First-principles data

- AsB₂Sb (P4̄m2), -2.25% biaxial strain in the (001) plane: DFT (LDA) atomic volume 15 Å^3/atom
- C₂SiTi (P3m1), +2.25% uniaxial strain along [11-20]: PET-MAD-S 1.6 (machine-learned potential) atomic volume 12 Å^3/atom
- rock salt barium oxide: rigid-ion Morse (force field) atomic volume 21 Å^3/atom
- C₂SiW (P3m1): DFT (LDA) atomic volume 11 Å^3/atom
- zinc oxide (F4̄3m), +1.5% biaxial strain in the (001) plane: r²SCAN+rVV10 atomic volume 12 Å^3/atom [experimental value: unstrained ZnO (P63mc): volume 11.90 Å³/atom (293 K, diffraction)]
- hcp Zn (P63/mmc), at 15 GPa: BLYP atomic volume 14 Å^3/atom [experimental value: Zn (P63/mmc) at ambient pressure: volume 15.21 Å³/atom (diffraction)]
- CaCu5-type Cu₅Y: PET-OMAD-S (machine-learned potential) atomic volume 14 Å^3/atom [experimental value: volume 14.76 Å³/atom (diffraction)]
- ordered Ga₀.₅Al₀.₅P (P4̄m2), +3.6% biaxial strain in the (110) plane: PET-OMAD-S (machine-learned potential) atomic volume 21 Å^3/atom
- Ta2VCN2 (P3m1): SevenNet-0 (machine-learned potential) atomic volume 11 Å^3/atom
- LaPbPd₂ (P4/mmm): optB88-vdW atomic volume 23 Å^3/atom
- alpha-N₂SZr₂, +2% biaxial strain in the (0001) plane: PET-MAD-S 1.6 (machine-learned potential) atomic volume 15 Å^3/atom [experimental value: unstrained N2SZr2 (P-3m1): volume 14.43 Å³/atom (diffraction)]
- Hf2TiC2N (P3m1): DFT (PBE) atomic volume 12 Å^3/atom